| crystal | space group | system | method | remark | result | measured |
|---|---|---|---|---|---|---|
| C3GeSi4 | Amm2 | neutral silicon vacancy (VSi) (next to 4 C), vs. pure elements, 48 atoms/cell | LDA | doubtful: it includes the strain energy of another functional's geometry | defect formation enthalpy ΔH_f 3.66 eV | - |
| CdHgSeTe(11-20) slab | P3m1 | 4.5 Å thick layer | PBE | - | electron affinity 3.40 eV | - |
| GeInO7ScSi | P1 | - | PBEsol | - | hole conductivity effective mass (directional harmonic mean) 1.998 m0; mixing energy relative to Sc2GeSiO7 and In2GeSiO7 in the Cm structure 2.443 meV/atom | - |
| BaCu2O2 | I41/amd | - | rigid-ion Morse (force field) | doubtful: it relaxed to a cell whose proportions differ from the given one's by over 8% | volume per atom 16.0 Å³/atom | volume 16.48 Å³/atom (diffraction) |
| SeTe4Zn5(11-20) slab | R3m | 6.4 Å thick layer | r2SCAN | - | electron affinity 3.55 eV | - |
| Ga2Se2Te | R-3m | 2D sheet, 1-layer slab | optB88-vdW | - | D(E) averaged from about 0.2 eV below to about 0.2 eV above E_F 0.270 states/eV per atom | - |
| rutile-type manganese(II) fluoride | - | neutral fluorine vacancy (VF), simulation box of 24 atoms | MS2 | - | net spin magnetisation per cell 1 μ_B; largest on-site spin moment 4.635 μ_B | - |
| Sc4InN5 | I4/mmm | - | PET-OMat-S (machine-learned potential) | - | volume per atom 11.8 Å³/atom | - |